Simulation summary

DFT-PBEsol gives LaIrGa<sub>3</sub> in I4mm (same cell size and shape as LaNiGa<sub>3</sub>) (remark: without LO-TO splitting) a highest phonon wavenumber at q = 0 (without LO–TO splitting) of 265 1/cm.

DFT-r2SCAN gives NbNi<sub>4</sub> in I4/m (remark: without LO-TO splitting) a highest phonon wavenumber at q = 0 (without LO–TO splitting) of 245 1/cm.

DFT-r2SCAN gives chalcopyrite beryllium silicon nitride (remark: without LO-TO splitting) a highest phonon wavenumber at q = 0 (without LO–TO splitting) of 902 1/cm.

DFT-HSE06 gives MgHfPtZn in F-43m (+0.75% equibiaxial strain in (001)) (remark: without LO-TO splitting) a highest phonon wavenumber at q = 0 (without LO–TO splitting) of 273 1/cm.

DFT-r2SCAN gives K<sub>2</sub>ScSbTe<sub>3</sub>S in Pm (-2.4% strain applied along the [001] axis) (remark: without LO-TO splitting) a highest phonon wavenumber at q = 0 (without LO–TO splitting) of 245 1/cm.

DFT-PBEsol gives ordered BaSe<sub>0.25</sub>Te<sub>0.75</sub> in Pmmm (under 4.5 GPa pressure) (remark: without LO-TO splitting) a highest phonon wavenumber at q = 0 (without LO–TO splitting) of 140 1/cm.

HISS gives Ca4Co in Pm-3m (remark: without LO-TO splitting) a highest phonon wavenumber at q = 0 (without LO–TO splitting) of 188 1/cm.

DFT-r2SCAN gives rhombohedral barium titanate in R3m (-1.6% strain applied along the [1-100] axis) (remark: without LO-TO splitting) a highest phonon wavenumber at q = 0 (without LO–TO splitting) of 530 1/cm. Measurements on unstrained BaTiO3 (R3m) find a highest zone-centre phonon of 522 cm⁻¹ (single crystal, Raman scattering).

DFT-r2SCAN predicts that Sn<sub>2</sub>HfGeN<sub>4</sub> in Cm (+1% strain applied along the [010] axis) (remark: without LO-TO splitting) has a highest phonon wavenumber at q = 0 (without LO–TO splitting) of 776 1/cm.

SevenNet-0+D3(BJ) (machine-learned potential) predicts that RuNO<sub>2</sub>F<sub>6</sub> in Cmmm (under 3 GPa pressure) (remark: without LO-TO splitting) has a highest phonon wavenumber at q = 0 (without LO–TO splitting) of 2516 1/cm.

HISS gives CsMgSbBr<sub>6</sub> in P312 (under 1.5 GPa pressure) (remark: without LO-TO splitting) a highest phonon wavenumber at q = 0 (without LO–TO splitting) of 264 1/cm.

DFT-r2SCAN gives Ti<sub>2</sub>MoNi in P4/mmm (remark: without LO-TO splitting) a highest phonon wavenumber at q = 0 (without LO–TO splitting) of 306 1/cm.